Computed values

AM05 gives rhombohedral NaNCO (R-3, no. 148) an atomic volume of 19 Å³ per atom.
PBEsol predicts that monoclinic SrAlSiP$_{3}$ (P2$_{1}$, no. 4) has a harmonic mean of the directional hole effective masses of 0.566 mₑ, an isotropic shear modulus μ (Hill approximation) of 23.23 GPa, an aggregate Young's modulus Y (VRH) of 62.42 GPa, a maximum zone-centre vibrational frequency of the computational cell of 492.0 cm⁻¹, a Poisson's ratio from the Hill-averaged bulk and shear moduli of 0.343 and a longitudinal wave speed c$_{L}$ in a polycrystal of 5.868 km s⁻¹.
r²SCAN gives monoclinic Sn$_{2}$SiGe$_{2}$ (Cm, no. 8) a polycrystalline transverse sound velocity of 2.804 km s⁻¹ and a Debye temperature from elastic wave velocities of 309.0 K.
Experiment gives MgO (Fm-3m) a transverse speed of sound of 6.03 km/s (295 K, Voigt-Reuss-Hill average of measured elastic constants) and a Debye temperature of 946 K (calorimetric, low-temperature limit). Experiment gives MgO (cubic, Fm-3m) a Poisson's ratio of 0.18. Experiment gives MgO (rock salt, Fm-3m) a longitudinal speed of sound of 9.67 km/s (300 K, Hill average of single-crystal constants, ultrasonic pulse). r²SCAN predicts that cubic MgO (magnesium oxide) (Pm-3n, no. 223) has a Poisson's ratio from the Hill-averaged bulk and shear moduli of 0.345, a longitudinal wave speed c$_{L}$ in a polycrystal of 8.116 km s⁻¹, a polycrystalline transverse sound velocity of 3.950 km s⁻¹ and a Debye temperature from elastic wave velocities of 543.3 K.
When InN (F-43m) is measured, the highest zone-centre phonon is 457 cm⁻¹ (film, Raman scattering). PET-OMAD-S (machine-learned potential) gives B1 indium nitride (remark: without LO-TO splitting) an ω$_{max}$(Γ) of 295 cm⁻¹.
HSE06 gives rhombohedral Bi$_{6}$WO$_{12}$ (R-3, no. 148) (+3% shear strain between [1-100] and [11-20]) a calculated minimum direct band gap of 3.647 eV.
r²SCAN+D3(BJ) gives tetragonal CsNaCdSe$_{2}$ (I-4m2, no. 119) (on the lattice of CsNaCdS2) a calculated minimum direct band gap of 1.979 eV.
LDA gives Ba2SnPbO6 (Fm-3m) an atomic volume of 15 Å³ per atom.
LDA predicts that tetragonal PbGeTe$_{4}$ (I422, no. 97) (-0.5% biaxial strain in the (001) plane) has a min. optical phonon freq. at Γ (imag. as negative) of -88.89 cm⁻¹.
PBEsol gives kesterite-type CZTSe (+4.5% shear strain between [110] and [001]) a strain energy of 5.106 meV/atom and a shear stress of 1.615 GPa.
HISS gives cubic La$_{3}$AlO (Pm-3m, no. 221) (+2.25% shear strain between [110] and [001]) a calculated band gap of 0.0 eV.
PBEsol predicts that tetragonal ZrNi$_{6}$Al (P4/mmm, no. 123) (+3% biaxial strain in the (110) plane, other dimensions held) has a near-Fermi-level density of states (DOS, window half-width ≈ 0.2 eV) of 0.814 states/eV per atom, a strain energy of 28.05 meV/atom and an avg. in-plane stress (+ = tension) of 11.77 GPa.